Computed values

Task: estimate the LAK result for CdBe3S3Se (Amm2, no. 38).
Answer: mean electron mass 0.42 electron masses

Task: estimate the DFT-LDA result for Ag13In3 (Amm2, no. 38) (remark: doubtful: it includes the strain energy of another functional's geometry).
Answer: energy of formation 0.0 eV per atom

Task: estimate the GGA-PBEsol result for Co9B2Ge4 (I-42m, no. 121).
Answer: energy of formation -0.3 eV per atom

Q: What does MACE-MPA-0 (machine-learned potential) give for W2N3Cl3 (Pm, no. 6) (remark: doubtful: it includes the strain energy of another functional's geometry)?
A: The energy of formation is -0.4 eV per atom.

As measured, BI3 (BCl3 type, P63/m) at ambient pressure has a = 7 Å. As measured, BI3 (P63/m) at ambient pressure has a density of 3.96 g/cm³ (298 K).
Q: What does HSE06+D3 give for BI3 (P63/m, no. 176) (at 2 GPa)?
A: The lattice constant a is 6.748 Å, the lattice constant c is 6.878 Å, the density is 4.794 g/cm³, the mean distance to the nearest neighbour is 2.101 Å, the shortest distance from I to its first shell of neighbours is 2.101 Å and the longest distance from I to its first shell of neighbours is 2.101 Å.

Task: estimate the DFT-LDA result for gray As (R-3m) (+2.4% biaxial strain in the (0001) plane).
Answer: energy relative to the unstrained cell 12.34 meV/atom and mean in-plane stress, positive in tension 3.999 GPa

Q: What does r2SCAN meta-GGA give for Mn2NbS4 (C2/m, no. 12) (with the lattice vectors of Mn2VS4)?
A: The net moment is 1.3 μB per atom.

Task: estimate the HSE06 hybrid DFT result for MgBe3Se4 (P-43m).
Answer: computed smallest direct gap 3.633 eV and hole mass (harmonic mean over directions) 0.433 m_e

Q: What does rev-vdW-DF2 give for Mg2Ga2Te2Se3 (P-3m1, no. 164)?
A: The bulk modulus is 33 GPa.

Q: What does DFT-LDA give for LiGaSe2 (Ibam, no. 72) (remark: doubtful: it includes the strain energy of another functional's geometry)?
A: The energy of formation is -0.8 eV per atom.

Q: What does BEEF-vdW give for GdZn2Ge2 (I4/mmm, no. 139)?
A: The computed band gap is 0.0 eV.

Q: What does r2SCAN meta-GGA give for Co2AgSn4 (R-3m)?
A: The volume is 20 Å³ per atom.

Q: What does SevenNet-0 (machine-learned potential) give for Ge2Hg2STe3 (P4/mmm, no. 123)?
A: The energy of formation is -0.1 eV per atom.

Q: What does r2SCAN+rVV10 give for LiHgBi (Cmcm, no. 63)?
A: The volume is 23 Å³ per atom.

Task: estimate the r2SCAN meta-GGA result for FeMoO4 (Cmcm, no. 63) (with the lattice vectors of CuMoO4).
Answer: net moment 0.7 μB per atom

Experiment gives unstrained NaNiO2 (C2/m) a volume of 9.98 Å³/atom (diffraction).
Q: What does r2SCAN meta-GGA give for O'3-NaNiO2 (C2/m, no. 12) (biaxially strained by +1.5% in the (001) plane)?
A: The volume is 10 Å³ per atom.